Simulation summary

We ran DFT-PBEsol on Y2AsPO6 (#160) and found that its atomic volume is 17 Å^3/atom.

We ran DD-r2SCANH on Zn2SnGeN4 (Pmn21) (+1.5% biaxial strain in the (010) plane) and found that its calculated min. direct gap is 1.836 eV.

We ran LAK on CdAg2Mg (#123) and found that its DOS near EF (about ±0.2 eV) is 0.278 states/eV per atom.

When VW3O8 (Immm) is calculated with SCAN+rVV10, the DOS near EF (about ±0.4 eV) is 0.301 states/eV per atom, the spin polarisation in the vicinity of the Fermi level is -23.67 % and the largest local spin magnetic moment μ_spin is 1.817 μ_B.

We ran DFT-HSE06 on PbTeWO6 (P3) and found that its heat of formation is -1.6 eV/atom.

When NiY5Te4 (#87) (on the lattice of Y5NiSe4) is calculated with DFT-PBEsol, the average nearest-neighbor distance ⟨dNN⟩ is 2.710 Å and the ⟨dNN⟩ (Te site, 6-fold coordination) is 2.905 Å.

When Au2Rb2SeS5 (#5) is calculated with DFT-r2SCAN, the directionally averaged hole effective mass (harmonic mean) is 1.455 mₑ.

We ran DD-r2SCANH on BaNiF6 (R-3m) (+3% biaxial strain in the (0001) plane) and found that its calculated min. direct gap is 6.097 eV.

We ran DFT-PBEsol on SnSe (I4/m) and found that its atomic volume is 32 Å^3/atom. Experimentally, SnSe (Fm-3m) has a volume of 27.27 Å³/atom (diffraction).

When V2Ti3N4 (#12) (at 4 GPa) is calculated with r2SCAN+SOC, the atomic volume is 10 Å^3/atom.

We ran DFT-r2SCAN on Ag3RhSr4 (#166) and found that its density is 5.804 g/cm3, its average nearest-neighbor distance ⟨dNN⟩ is 3.200 Å, its cell parameter a is 5.406 Å, its lattice parameter c is 26.35 Å and its ⟨dNN⟩ (Sr site, 14-fold coordination) is 3.528 Å.

We ran SevenNet-0 (machine-learned potential) on CoTa2 (#140) and found that its heat of formation is -0.3 eV/atom.